Calculated properties

Within HSE06, ScAlCO (space group #166) is found to have a calculated Eg^dir of 2.42 eV. Within r²SCAN, a (102)-oriented surface of YMoN₂ (yttrium molybdenum nitride) (space group #62) is found to have a surface energy of 2.03 J/m2. Within r²SCAN, MgCuAs (magnesium copper arsenide) (space group #129) is found to have a ΔHf of -0.43 eV per atom. Ta₂VC₃ (tantalum vanadium carbide) (space group #164) was studied in r²SCAN, where its ΔHf equals -0.61 eV per atom. Tl₂HgSnS₄ (thallium mercury tin sulfide) (space group #121) was studied in r2SCAN+rVV10, where its bulk elastic modulus equals 34 GPa. Within revTPSS, La₆ZnSi₂ (lanthanum zinc silicide) (space group #189) is found to have a mass density of 6.26 g/cm³ and a total density of states (TDOS) at EF of 1.32 per eV per atom. HgBeS₂ (mercury beryllium sulfide) (space group #122) was studied in r²SCAN, where its phonon thermal conductivity κph in the direction where it is highest, from the Boltzmann equation with r2SCAN at 300 K equals 2.13 W/(m K) and its r2SCAN isotope effect P = (κ_pure − κ_nat)/κ_nat on the lattice thermal conductivity at 300 K equals 0.5 %. In₂SiO₅ (space group #58) was studied in PBE0, where its calculated energy gap equals 4.61 eV. Within r2SCAN+rVV10, Ba₅Bi₃O (barium bismuth oxide) (space group #62) is found to have a bulk elastic modulus of 28 GPa. Co₂ZrO₆ (cobalt zirconium oxide) (space group #162) (double counting: following, bands: pbesol, kelvin: 600, wavelength: 5000) was studied in PBEsol+DMFT at 600 K with no U on the anions, where its PM-phase bandgap Eg in the DMFT calculation of optical spectra equals 0.0 eV, its 5000 nm optical reflectivity within DMFT equals 78 %, its α(5000 nm) from DMFT equals 17.8 per μm, its optical spectral weight ratio SW_DMFT/SW_band (0.5 eV cutoff) equals 90 %, its DMFT solar absorptance of a flat surface equals 66.7 % and its T_vis of a 10 nm metal film from DMFT equals 48 %. ScVO3 (space group Ibca) (temperature: 300) was studied in Boltzmann equation in r2SCAN+U (remark: without scattering by spins), where its average κ_lat (r2SCAN+U, 300 K) equals 16.13 W/(m K), its lattice thermal conductivity along the least conductive direction at 300 K (BTE, r2SCAN+U) equals 14.96 W/(m K) and its r2SCAN+U Boltzmann-transport phonon thermal conductivity anisotropy factor (highest/lowest direction) at T = 300 K equals 1.12. Within Boltzmann equation in r2SCAN, K4ThO4 (space group P-1) (temperature: 300) is found to have a mean κ_lat at T = 300 K obtained by solving the phonon Boltzmann equation with r2SCAN force constants of 1.16 W/(m K), a κ_lat along the lowest-conductivity axis (T = 300 K, r²SCAN) of 1.02 W/(m K), a ratio of largest to smallest principal lattice thermal conductivity at 300 K from the phonon Boltzmann equation at the r²SCAN level of 1.31, a r2SCAN BTE mode-averaged phonon linewidth normalized by frequency at 300 K of 6.21 % and a fractional contribution of intermode tunnelling to κph at T = 300 K from the phonon Boltzmann equation in r2SCAN of 27.90 %. Within HSE06, lanthanum diarsenide (space group #14) is found to have a high-frequency dielectric constant ε∞ of 15.13, a lowest zone-center optical phonon frequency of 71 cm⁻¹ and a highest zone-centre vibrational frequency including the LO shift of 237 cm⁻¹. Within r²SCAN, Sr₃Ni₄As₄ (strontium nickel arsenide) (space group #71) is found to have a net spin moment of 0.00 μB per atom. Within r2SCAN+rVV10, with independent particles, BaNiS₂ (barium nickel sulfide) (space group #129) is found to have a film extinction coefficient at 365 nm of 0.72 and a n_film(365 nm) of 2.49. Within HSE06, CaO (space group F-43m) is found to have a volume per atom of 17.7 A^3/atom. In experiments on CaO (Fm-3m), the volume is 13.94 Å³/atom (298 K, diffraction). Within r²SCAN, CsCuSe₂ (cesium copper selenide) (space group #14) is found to have a mass density of 5.08 g/cm³, an energy relative to competing phases of 52 meV per atom and a cohesive energy of 3.09 eV per atom. Within r²SCAN, Ti₃NbN₄ (titanium niobium nitride) (space group #221) is found to have a ΔHf of -1.73 eV per atom. Within r²SCAN, Al5O6(BO3) (space group Cmc21) is found to have a mass density of 2.94 g/cm³, an energy relative to competing phases of -2 meV per atom and a cohesive energy of 6.51 eV per atom. In experiments on it, the density is 2.92 g/cm³ (ceramic, 99% dense). ZrBi (space group Cmcm) was studied in vdW-DF-cx, where its net spin moment equals 0.00 μB per atom. Within rev-vdW-DF2, La2PoI2 (space group P-3m1) is found to have a calculated energy gap of 0.00 eV. Within r²SCAN, an intermetallic Ba₃Au₄Sn₄(114) slab (space group #71) is found to have a workfunction of 3.43 eV. CdBe₂Se₃ (cadmium beryllium selenide) (space group #43) was studied in AMSET without the carriers' screening of phonons (r2SCAN's bands fitted to HSE06's, with spin-orbit coupling), where its Fröhlich scattering fraction for holes in the impurity-free crystal at 600 K equals 97 %, its ratio of the maximum p-type power factor along the best axis to the worst-axis power factor at the same carrier concentration (AMSET, 600 K) equals 2.7, its p-type PF_max (AMSET, best axis, 600 K) equals 8.9 μW/(cm K²), its σ (p = 10¹⁹ cm⁻³, 600 K, AMSET) equals 19 S/cm and its AMSET-calculated mobility at 600 K for a hole concentration of 10¹⁹ cm⁻³ equals 12 cm²/(V s). Cu₂ZnSiSe₃S (space group #1) was studied in HSE06, where its calculated Eg^dir equals 2.15 eV.